Computed values

Calculations on monoclinic Sc$_{30}$Ta$_6$(CN)N$_{35}$ [#8] (spin-restricted) with DFT (r2SCAN) yield a volume of 11.1 Å³/atom.
Calculations on hexagonal EuPd$_2$Al$_3$ [#191] with r²SCAN, from the Fermi surface yield an average unscreened plasma frequency of 3.84 eV.
With the study of adsorption in HSE06+D4 (starting from r²SCAN's structures), we obtain for the (110) surface of FeAl3Si2 [Pbcn] (remark: on one of two sides that nearly tie) a ΔE$_{ads}$ of Cl (HSE06-D4) of -1.90 eV.
Calculations on the (110) cubic Y$_3$GaC surface [#221] with DFT (r2SCAN) yield a surface formation energy of 1.27 J m-2.
Calculations on the (010) surface of CeCu4Al [Cmmm] with DFT (PBEsol) yield a surface formation energy of 1.48 J m-2.
Calculations on the (112) surface of BaMg2GaSi [I4mm] with DFT (r2SCAN) (remark: on the Si side of (112), next to Ba, Mg and Si) yield a H$_2$ dissociated-state energy with the fragments next to each other (r2SCAN meta-GGA) of -1.19 eV.
With DFT (r2SCAN), we obtain for tetragonal ScV$_2$Al$_4$ [#139] a magnetic moment per atom of 0.00 μB/atom.
With DFT (r2SCAN), we obtain for the (01$\bar{1}$5) rhombohedral Mg$_3$Ag$_4$Ga surface [#166] a surface formation energy of 0.97 J m-2.
Calculations on tetragonal SmZn$_2$Ga$_2$ [#139] with RPBE yield a RPBE ΔE$_{ads}$(*C) of 3.03 eV.
Calculations on Al [Fm-3m] (no spin) with DFT (r2SCAN) yield an enthalpy of formation of 0.00 eV/atom.
With r²SCAN+rVV10, we obtain for ScTeSe [Cmcm] an elongation of the Wulff polyhedron of 1.5, a flatness of the equilibrium crystal habit of 1.075, a Wulff area fraction of the main facet family of 39 %, a weighted surface energy of the Wulff shape of 0.47 J m-2, a formation energy of a 5 nm nanoparticle of -1.329 eV/atom and a Wulff crystal sphericity of 0.92.
Calculations on triclinic Ni$_{13}$Pt$_2$ [#2] with DFT (r2SCAN) yield a volume of 11.7 Å³/atom.
With DFT (r2SCAN), we obtain for monoclinic Y$_2$ZrN$_3$ [#12] an enthalpy of formation of -1.97 eV/atom.
Calculations on tetragonal Ag$_2$CdGeTe$_4$ [#82] with derived from HSE06, and from the study of doping limits (r²SCAN+rVV10, against HSE06's band edges) yield an energy span from the hole-doping limit to the electron-doping limit of 0.38 eV.
Calculations on hexagonal Mg$_{15}$Cd [#187] with DFT (r2SCAN) yield a crystallographic density D$_x$ of 2.22 g/cm³, a ΔE vs. competing phases of 4 meV/atom, an E$_{coh}$ per atom of 1.69 eV/atom and a density of states at the Fermi energy of 0.34 per eV per atom.
Calculations on a $\mathrm{Pt_{Ag}}$ center in wurtz-stannite Ag$_2$CdSiS$_4$ with r²SCAN, against HSE06's band edges yield a donor ionization energy of 1.52 eV, an E$_A$ − E$_V$ of 1.16 eV, a trap depth of the deepest defect level, relative to the nearest band edge of 1.04 eV, a defect emission peak energy of 0.63 eV and a classical capture barrier of 0.18 eV.
With DFT (r2SCAN), we obtain for cubic Tb$_3$Ni$_6$Al$_2$ [#229] a compression modulus of 108 GPa.
With r²SCAN+rVV10, we obtain for rocksalt scandium bismuthide [#225] an enthalpy of formation of -0.86 eV/atom.
Calculations on tetragonal Sr$_3$MnTi$_2$O$_9$ [#123] with DFT (r2SCAN) yield a modulus of rigidity of 124 GPa and a Young's modulus of 306 GPa.
Calculations on orthorhombic gallium(III) telluride [#44] with r²SCAN+rVV10 yield a crystallographic density D$_x$ of 5.54 g/cm³, a ΔE vs. competing phases of 11 meV/atom and an E$_{coh}$ per atom of 3.09 eV/atom. In experiments on Ga2Te3 (F-43m), the cohesive energy is 3.04 eV per atom (heats of formation). In experiments on Ga2Te3 (sphalerite, F-43m), the density is 5.75 g/cm³.
With r²SCAN+U, we obtain for gamma-Fe$_2$WO$_6$ a compression modulus of 206 GPa.
Calculations on hexagonal Mn$_4$SbAs$_3$ [#187] with DFT (r2SCAN) yield a lowest energy change on exchanging the positions of two dissimilar atoms of -0.13 eV.
With r²SCAN+rVV10, we obtain for the (100) rocksalt tin selenide surface [#225] an E$_{vac}$ − E$_{VBM}$ of 4.02 eV. Measurements on SnSe (orthorhombic (GeS-type, Pnma)) find an ionisation energy of 4.92 eV ((100) face, XPS secondary cut-off).
Calculations on rhombohedral Ni$_7$Cu$_3$ [#166] with DFT (r2SCAN) yield a volume of 10.8 Å³/atom.